At the SevenNet-0 (machine-learned potential) level, Sc₂ZrPdPt₂ [C2/c, monoclinic] (+1% (001) biaxial strain) shows a volume per atom of 19.5 A^3/atom.

According to PET-OMat-S (machine-learned potential), LiCuGa₂Se₄ [I4̄2m, tetragonal] (in the LiCuAl₂Se₄ lattice) (remark: without LO-TO splitting) has a highest optical phonon frequency at Γ of 377 1/cm.

At the PET-OMAD-S (machine-learned potential) level, Ta₂TiSiC₄ [P3m1, trigonal] (remark: without LO-TO splitting) shows a highest optical phonon frequency at Γ of 739 1/cm.

At the optPBE-vdW level, TiTa₂Ge₆ [C222, orthorhombic] shows a DOS within ~0.4 eV of EF of 0.340 states/eV per atom.

At the PBEsol+SOC level, LaNiO₄ [P1̄, triclinic] shows a DOS within ~0.2 eV of EF of 0.524 states/eV per atom, a largest atomic spin magnetic moment of 0.505 Bohr magnetons and a maximum absolute local orbital moment of 0.073 Bohr magnetons.

At the optB88-vdW level, SrRu₂O₆ [P3̄1m, trigonal] shows a softest optical mode frequency at q = 0 (negative if unstable) of 94.21 1/cm.

According to DFT (PBEsol), SrMg₂SbBi [P3m1, trigonal] (remark: doubtful) has a static dielectric constant κ of 17.2.

In the lab, GaN (P63mc) shows a volume of 11.52 Å³/atom (diffraction). According to rMS-RPBEl, wurtzite GaN [P63mc] has a volume per atom of 11.6 A^3/atom.

According to DFT-LDA, Be₄ZnCdSe₆ [P1, triclinic] has a conduction-band effective mass of 0.18 m_e.

At the r2SCAN meta-GGA level, Mg₂Zn₃Al [R3̄m, rhombohedral] (+0.8% (0001) biaxial strain) shows a DOS within ~0.2 eV of EF of 0.311 states/eV per atom, a total energy per atom referenced to zero strain of 0.843 meV per atom and a ⟨σ∥⟩ (tension positive) of 0.978 GPa.

According to r2SCAN meta-GGA, BaSr₃H₄N₄ [Imm2, orthorhombic] has a direction-averaged hole mass mh (harmonic mean) of 1.047 m_e, a highest Γ-point phonon frequency of the simulation cell of 3272 1/cm and an excess enthalpy over a mechanical mixture of Cmcm SrHN and Cmcm BaHN of 13.16 meV per atom.

At the r2SCAN meta-GGA level, SrPb₂O₂F₂ [C2/m, monoclinic] shows a direction-averaged optical dielectric constant of 3.707 and a directionally averaged long-wavelength refractive index of 1.925.